Calculated properties

GaAlN2 [P3m1]
functional: LAK
electron effective mass m*: 0.30 m_0

Pb3ZrHf2O9 [Cmmm]
functional: r2SCAN
remark: doubtful
hole effective mass (harmonic mean over directions): 0.541 m_0

SnS2 [Fd-3m]
functional: GW (G0W0 from PBE)
calculated direct band gap: 1.986 eV
experiment: SnS2 (CdI2 type (C6), P-3m1): smallest direct gap 2.88 eV (direct transition, optical absorption)

MnTiCl6, ultrathin sheet, strained +2.4% along both in-plane axes
functional: r2SCAN
calculated E_gap: 1.1 eV

PbHfNP, ultrathin sheet, strained +3% along both in-plane axes
functional: r2SCAN
remark: doubtful
ionization potential: 4.6 eV

Sr2FeO3F [P4/nmm]
functional: r2SCAN
maximum spin magnetic moment on a single atom: 3.910 μB

YReRu2Si2 [Cmmm]
functional: PBE
d_max from Re to its first coordination shell: 2.717 Å

SbGa3P4 [R3m]
functional: GFN1-xTB (tight binding)
cell volume per atom: 24 Å^3/atom

CGeSi10 [Cm]
functional: r2SCAN
N(E) within ~0.4 eV of E_F: 0.056 states/eV per atom

trigonal Ge2Sb2Te5, +2% [11-20] uniaxial strain
functional: LDA
energy difference ΔE with respect to the unstrained lattice: 2.473 meV atom⁻¹
uniaxial stress (tension positive): 1.394 GPa

GeS2 [P42/nmc]
functional: PBE+D3(BJ)
formation enthalpy: -0.4 eV atom⁻¹
experiment: GeS2 (phase not stated): formation enthalpy -125.4 kJ/mol (298 K)

ReSSe, sheet, on the lattice of WSSe
functional: PBEsol
remark: without LO-TO splitting
highest-frequency Γ mode without LO–TO splitting: 375 cm-1

tetragonal SrSnO3 [I4/mcm], +0.75% [001] uniaxial strain
functional: PBEsol
cell volume per atom: 13 Å^3/atom
experiment: unstrained SrSnO3 (Pnma): volume 13.07 Å³/atom (diffraction)

MgZn5O6 [R3]
functional: rigid-ion Morse (force field)
lowest Γ-point phonon frequency excluding acoustic modes (imaginary reported as negative): 115.1 cm-1

Ta3Mo2CrN6 [P3m1], (0001) plane strained biaxially by +0.5%
functional: PBEsol
cell length a: 2.863 Å
unit cell dimension c: 16.85 Å
mass density: 12.09 g cm⁻³
average nearest-neighbor distance: 2.154 Å
smallest first-neighbour distance of tantalum: 2.188 Å
d_max from Ta to its first coordination shell: 2.215 Å

PdAs2O6 [P-31m]
functional: PET-OMat-S (machine-learned potential)
Voigt–Reuss–Hill shear modulus: 62.19 GPa
Hill Young's modulus E_H: 161.5 GPa
C11: 299.5 GPa
C12: 130.7 GPa
C13: 66.03 GPa
C33: 160.3 GPa

AlAsO4 [P3221]
functional: PBE
electron effective mass m*: 0.52 m_0

InGa4AlN6 [Cm], (010) plane strained biaxially by +2%
functional: GFN1-xTB (tight binding)
energy difference ΔE with respect to the unstrained lattice: 6.031 meV atom⁻¹
mean biaxial stress (tension positive): 3.510 GPa

SnGe6Si3 [Cm], +2.4% [100] uniaxial strain
functional: MACE-MPA-0 (machine-learned potential)
energy difference ΔE with respect to the unstrained lattice: 4.491 meV atom⁻¹
uniaxial stress (tension positive): 2.526 GPa

Mg3Cd2O5 [Immm]
functional: LDA
electron effective mass m*: 0.25 m_0

ZnSnF6 [Pm], (100) plane strained biaxially by -1.5%
functional: r2SCAN+rVV10
energy difference ΔE with respect to the unstrained lattice: 2.674 meV atom⁻¹
mean biaxial stress (tension positive): -2.205 GPa

GeSb2Se2Te2, ultrathin sheet, uniaxial strain ε_xx = +1.5%, x ∥ shortest lattice vector
functional: r2SCAN+SOC
calculated direct band gap: 0.378 eV

PdMg [R-3m]
functional: WC
cell volume per atom: 16 Å^3/atom
experiment: PdMg (Pm-3m): volume 15.19 Å³/atom (diffraction)

BeGeN2 [P-6m2]
functional: PBE+D3(BJ)
unit cell dimension c: 5.234 Å
mass density: 4.331 g cm⁻³

La2PtVO6 [P4/mmm]
functional: PBE
N(E) within ~0.2 eV of E_F: 0.449 states/eV per atom
spin polarisation of the electronic states near the Fermi level: 78.55 %
maximum spin magnetic moment on a single atom: 1.551 μB

TiZrCN [P4/mmm], -1.5% [100] uniaxial strain
functional: r2SCAN
N(E) within ~0.2 eV of E_F: 0.315 states/eV per atom
Fermi-surface average of v_F: 6.432 10⁵ m/s
energy difference ΔE with respect to the unstrained lattice: 3.457 meV atom⁻¹
uniaxial stress (tension positive): -6.510 GPa

BaSnO2Te [P4/mmm]
functional: PBE
N(E_F): 0.353 states/eV per atom
Voigt–Reuss–Hill shear modulus: 30.61 GPa
Hill Young's modulus E_H: 78.50 GPa
C11: 117.4 GPa
C12: 78.50 GPa
C13: 12.81 GPa

NiCu7In4 [P-3m1]
functional: PBEsol
N(E) within ~0.4 eV of E_F: 0.264 states/eV per atom

Li2Ca4AgCd [R-3m]
functional: r2SCAN
remark: doubtful: it includes the strain energy of another functional's geometry
formation enthalpy: -0.2 eV atom⁻¹

InGa2AlAs4 [Pm], +2.4% uniaxial strain along [010]
functional: PBEsol
electron effective mass m*: 0.03 m_0

LaZnPO [P4/nmm], +1% (100) biaxial strain, out-of-plane dimension fixed
functional: PET-OMAD-S (machine-learned potential)
remark: without LO-TO splitting
highest-frequency Γ mode without LO–TO splitting: 398 cm-1

Zr4VC5 [R-3m], +0.75% biaxial strain in the (0001) plane
functional: PBEsol
strain perpendicular to the (0001) plane: -0.459 %